Computed values

| compound | space group | case | theory | remark | result | experiment |
|---|---|---|---|---|---|---|
| beta-cristobalite SiO2(1 1 0) surface | No. 122 | t_film = 7.1 Å | revPBE+D3(BJ) | doubtful: it includes the strain energy of another functional's geometry | surface energy 1.93 J/m2 | SiO2 (amorphous): mean surface energy 0.259 J/m² (296 K, surface in air, HF solution calorimetry) |
| RhSn(0 0 1) surface | No. 198 | t_film = 7.6 Å | rSCAN | - | work function 4.52 eV | - |
| ordered Sr0.5Ca0.5Zn2P2(0 1 0) surface | No. 12 | t_film = 4.0 Å | PW91 | - | computed smallest direct gap 1.957 eV | - |
| WSeS | No. 187 | neutral missing Se atom (v_Se) (site 2 of 2), cell size N_atoms = 36 | GFN1-xTB (tight binding) | doubtful: it relaxed to a cell whose proportions differ from the given one's by over 8% | computed widest gap near the Fermi level 0.317 eV; computed gap between filled and empty levels 0.317 eV | WSeS (P3m1): optical gap 1.89 eV (film, 1 layer, 4 K, reflectance contrast and photoluminescence) |
| matlockite-type BaFCl | - | neutral missing Cl atom (v_Cl), 24 atoms per supercell, pure elements as reference | r2SCAN | - | formation energy 4.92 eV | - |
| ordered CdS0.4Se0.4Te0.2(1 0 0) surface | No. 44 | t_film = 8.6 Å | rev-vdW-DF2 | doubtful: it includes the strain energy of another functional's geometry | surface energy 0.40 J/m2 | - |
| BaSrHf2O6 | I-42m | - | LDA+U | - | electron effective mass 0.60 m_e | - |
| BaSrTiSnO6 | No. 82 | - | PBEsol0 | - | computed band gap 5.46 eV | - |
| ZrSi2 | No. 70 | - | r2SCAN | - | formation energy -0.53 eV/atom | ZrSi2 (C49, Cmcm): formation enthalpy -159 kJ/mol, or -0.549 eV/atom (298 K) |
| Ga2AlPAs2 | No. 156 | Si-on-Ga substitution (Si_Ga) (next to 4 As), Si doping level: 25% | B3LYP | - | computed gap between filled and empty levels 0.000 eV | - |
| Li2CdCl4 | No. 227 | - | SevenNet-l3i5 (machine-learned potential) | - | bulk modulus 29 GPa | - |
| TaNbP2 | Pmm2 | - | PBEsol | - | volume 15.6 Å³/atom | - |